According to PET-OMat-S (machine-learned potential), trigonal Cd2HgS3 (cadmium mercury sulfide) in P3m1 has an elastic stiffness c44 of 15.44 GPa, a Poisson's ratio (Hill) of 0.347, a polycrystalline longitudinal sound velocity of 3.717 km s⁻¹, a shear sound speed (polycrystalline) of 1.800 km s⁻¹ and a Debye characteristic temperature from elastic data of 202.3 K. According to DFT (PBE), the (010) surface plane of monoclinic LiAg3Br4 (lithium silver bromide) in C2/m (t_film = 4.1 Å) has an average nearest-neighbor distance of 2.464 angstrom, a vertical distance between the film's topmost and bottommost nuclei of 3.490 angstrom and a minimum distance between any two atoms of 2.362 angstrom. According to DFT (PBEsol), rutile tin dioxide(100) in P42/mnm (t_film = 7.2 Å) has an average nearest-neighbor distance of 2.029 angstrom, a vertical distance between the film's topmost and bottommost nuclei of 6.884 angstrom and a minimum distance between any two atoms of 2.010 angstrom. At the DFT (PBE) level, monoclinic GeSiN2S in Cm shows a cell volume per atom of 15.1 Å³/atom. At the DFT (PBEsol) level, trigonal ScInAlN3 (scandium indium aluminum nitride) in P3m1 shows a lowest zone-center optical phonon frequency (negative if imaginary) of 131.9 1/cm, an average electronic part of the relative permittivity of 8.224, a mean long-wavelength refractive index of 2.868 and an optical birefringence (extraordinary minus ordinary) of -0.004. At the DFT (PBE) level, tetragonal Cu2Ca3O4Cl2(101) in I4/mmm (t_film = 3.8 Å) shows a density of electronic states g(E) within roughly 0.2 eV on either side of the Fermi level of 0.319 states/eV per atom. According to DFT (r2SCAN), a neutral nitrogen interstitial in cubic Hf4CN3 in Pm-3m (cell size N_atoms = 32) has a density of electronic states g(E) within roughly 0.4 eV on either side of the Fermi level of 0.242 states/eV per atom. At the PBEsol+U level, rhombohedral CrFeO3 (chromium iron oxide) in R-3 shows a maximum atom-resolved spin moment of 3.821 μB. Experimentally, bulk TiO2 (rutile, P42/mnm) has a band gap of 3.0 eV. According to HSEsol, the (100) surface plane of rutile (titanium dioxide) (t_film = 13.8 Å) has a computed VBM–CBM gap of 3.70 eV. According to DFT (PBE), rhombohedral Cd2PI(11-20) in R3m (t_film = 6.5 Å) (remark: doubtful: it includes the strain energy of another functional's geometry) has a surface energy per unit area of 0.21 J/m². At the DFT (PBE) level, tetragonal Ti2Nb2CN3 in I4/mmm (remark: doubtful: it includes the strain energy of another functional's geometry) shows an enthalpy of formation of -1.37 eV atom⁻¹. At the MACE-MPA-0 (machine-learned potential) level, orthorhombic La2HfZrO7 (lanthanum hafnium zirconium oxide) in Imma shows a cell volume per atom of 14.5 Å³/atom. According to PBE+D3, the (10-10) surface of SnGe in P63mc (3.7 Å film, hydrogen-capped) has a surface energy referenced to the bulk and molecular H2 of 0.417 J/m². Measurements on WSeS (P3m1) find an optical gap of 1.84 eV (film, 1 layer, photoluminescence band centre). According to DFT (PBE), monoclinic WSeS (tungsten sulfoselenide) in C2/m has a computed VBM–CBM gap of 0.88 eV. Measurements on CuInSe2 (phase not stated) find a band gap of 1.04 eV (direct, p-type). According to hybrid DFT (HSE06), the (100) surface plane of orthorhombic CuInSe2 (copper indium diselenide) in Pmn21 (t_film = 8.3 Å) has a computed VBM–CBM gap of 1.23 eV. At the DFT (r2SCAN) level, a neutral V vacancy in A15 V3Si in Pm-3n (32-atom cell, Si-rich) shows an E_f of 1.64 eV.